DFT results

B1 tantalum(IV) carbide, uniaxially strained by +4.5% along [110] by PBEsol → V/N 11.2 Å3/atom; vs measured: unstrained TaC (Fm-3m): volume 11.04 Å³/atom (diffraction)
LaYNb2O8 in I-4 by LAK (remark: doubtful: it includes the strain energy of another functional's geometry) → formation energy from the elements -3.45 eV atom⁻¹
TaVSn in Imma by r²SCAN → D_calc 11.14 g/cm3, mean NN distance 2.708 Å, unit-cell edge length a 5.096 Å, unit-cell edge length b 5.647 Å, length of lattice vector c 7.268 Å, average distance from the Sn site to its 6 nearest neighbors 2.694 Å
Y3SbTe2 in Immm by MACE-MPA-0 (machine-learned potential) → lowest ω_opt(Γ) (< 0 if imaginary) 42.24 cm-1
TiSi3C4 in P3m1 by GLLB-SC → computed Eg (direct) 2.255 eV
TaTi3CN in Imm2 by PBEsol → computed electronic band gap 0.00 eV
V5Ni in Cmmm, under 1.5 GPa by r²SCAN → computed electronic band gap 0.00 eV
Mg2ZrIn in P4/mmm by HISS → V/N 22.4 Å3/atom
ordered ZnSe0.8Te0.2 in I-4m2, +2% biaxial strain parallel to (100), zero out-of-plane strain by PBEsol → total energy per atom referenced to zero strain 8.068 meV atom⁻¹, mean biaxial stress (tension positive) 2.644 GPa
TiRu2CN2 in Cm by HSE06 (remark: doubtful: it relaxed to a cell whose proportions differ from the given one's by over 8%) → V/N 10.1 Å3/atom
A15 V3Sn, biaxially strained by +0.5% in the (001) plane by r²SCAN → V/N 15.1 Å3/atom; vs measured: unstrained V3Sn (Pm-3n): volume 15.35 Å³/atom (diffraction)
KYTe2 in P-3m1 by r²SCAN → V/N 36.2 Å3/atom
MgPdCuGa in F-43m, using the MgPdCuSi cell parameters by SCAN → DOS near EF (about ±0.2 eV) 0.275 states/eV per atom, average band velocity magnitude at EF 11.54 10⁵ m/s
ordered K2Sn0.5Ge0.5SeTe in Pm by r²SCAN → V/N 37.8 Å3/atom
TiSi2O6 in P-31m by r2SCANh → computed electronic band gap 3.47 eV
MnFeNiGa in F-43m by HSE06 (remark: doubtful) → formation energy from the elements -0.05 eV atom⁻¹